First-principles data

We ran optB88-vdW on AuAg2Zn in P4/mmm and found that its atomic volume is 17.1 A^3/atom.
We ran DFT-r2SCAN on Ga3AlAsSb3 in Pmm2 (+2.4% biaxial strain in the (100) plane) and found that its atomic volume is 28.3 A^3/atom.
We ran r2SCAN+rVV10 on SrZnS$_2$O$_8$ in P-3m1, trigonal and found that its atomic volume is 13.0 A^3/atom.
When PdPtGe2S4Se2 in Cm is calculated with optB88-vdW, the atomic volume is 23.1 A^3/atom.
We ran DFT (LDA) on Y$_2$NiAuC in P4/mmm, tetragonal and found that its atomic volume is 17.2 A^3/atom.
When KAlTe2 in I4/mcm is calculated with r2SCAN+D3(BJ), the atomic volume is 31.7 A^3/atom.
We ran DFT-r2SCAN on NaMgAuF$_6$ in P312, trigonal and found that its atomic volume is 13.3 A^3/atom.
When cubic GeTe is calculated with OFR2, the atomic volume is 25.8 A^3/atom. Experiment gives it a volume of 26.81 Å³/atom (diffraction).
We ran PET-MAD-S 1.6+D3(BJ) (machine-learned potential) on Rb$_2$PdH$_6$ in Fm-3m, cubic (at p = 3 GPa) and found that its atomic volume is 14.4 A^3/atom.
We ran DFT-PBEsol on SrCaSn$_3$O$_8$ in Cm, monoclinic and found that its atomic volume is 14.3 A^3/atom.
We ran DFT-r2SCAN on MgSeO$_4$ in I-4, tetragonal (under biaxial strain of -0.75% in the (001) plane) and found that its atomic volume is 18.4 A^3/atom.
When AuScS$_2$ in R-3m, rhombohedral is calculated with DFT-r2SCAN, the atomic volume is 22.7 A^3/atom.
We ran DFT-r2SCAN on ZrTiPd in P4/mmm, tetragonal and found that its atomic volume is 18.0 A^3/atom.
When Zr$_3$PdAu$_5$Al$_3$ in Imm2, orthorhombic is calculated with DFT-r2SCAN, the atomic volume is 17.8 A^3/atom.
We ran DFT-PBEsol on Y$_2$RuSi in Amm2, orthorhombic and found that its atomic volume is 21.2 A^3/atom.
When ZrSnS$_4$ in P3m1, trigonal (SL with (m, n) = (1, 1)) is calculated with vdW-DF-C09, the atomic volume is 22.1 A^3/atom.
We ran PET-OMAD-S (machine-learned potential) on SbAsP$_6$ in R3, rhombohedral and found that its atomic volume is 19.9 A^3/atom.
When IrPt4 in I4/m (-1% uniaxial strain along [110]) is calculated with MS-PBEl, the atomic volume is 14.7 A^3/atom.
When AgSc$_4$Zr in P4/mmm, tetragonal is calculated with DFT-PBEsol, the atomic volume is 22.0 A^3/atom.
We ran DFT-PBEsol on WNi2 in Immm (+2% biaxial strain in the (001) plane) and found that its atomic volume is 12.3 A^3/atom.
When Zn2CsBO3Cl2 in R32, #155 is calculated with MACE-MPA-0+D3(BJ) (machine-learned potential), the atomic volume is 22.9 A^3/atom.
We ran DFT-HSE06 on Al$_5$As$_2$P$_3$ in R3m, rhombohedral and found that its atomic volume is 21.5 A^3/atom.
When HgMg$_3$Se$_3$Te in P3m1, trigonal (under biaxial strain of +2.4% in the (11-20) plane) is calculated with B3LYP+SOC, the atomic volume is 30.4 A^3/atom.
When Zn$_2$SnSiAs$_4$ in I-42m, tetragonal is calculated with HISS, the atomic volume is 23.0 A^3/atom.
When Ba$_2$MnTeO$_6$ in Fm-3m, cubic is calculated with PBEsol+U (remark: not the ground state), the atomic volume is 13.8 A^3/atom. Measurements on it find a volume of 13.84 Å³/atom (100 K, diffraction).
We ran DFT (LDA) on RbNaLi$_2$Te$_2$ in P4mm, tetragonal and found that its atomic volume is 27.7 A^3/atom.
We ran MACE-MPA-0 (machine-learned potential) on Zr$_4$CN$_2$O in P2/m, monoclinic and found that its atomic volume is 12.5 A^3/atom.
When B2NP in P3m1 is calculated with DFT-HSE06, the atomic volume is 8.7 A^3/atom.
When GaB$_3$N$_4$ in Pm, monoclinic is calculated with DFT-r2SCAN, the atomic volume is 7.8 A^3/atom.
When Sr$_2$Au$_3$Ge in R-3m, rhombohedral is calculated with vdW-DF-cx, the atomic volume is 22.5 A^3/atom.
When Rb$_2$CuBi in Cmcm, orthorhombic is calculated with DFT-PBEsol, the atomic volume is 36.7 A^3/atom.
We ran PET-OMAD-S (machine-learned potential) on RbLuSe$_2$ in R-3m, rhombohedral and found that its atomic volume is 28.7 A^3/atom. As measured, RbLuSe2 (R-3m) has a volume of 29.06 Å³/atom (153 K, diffraction).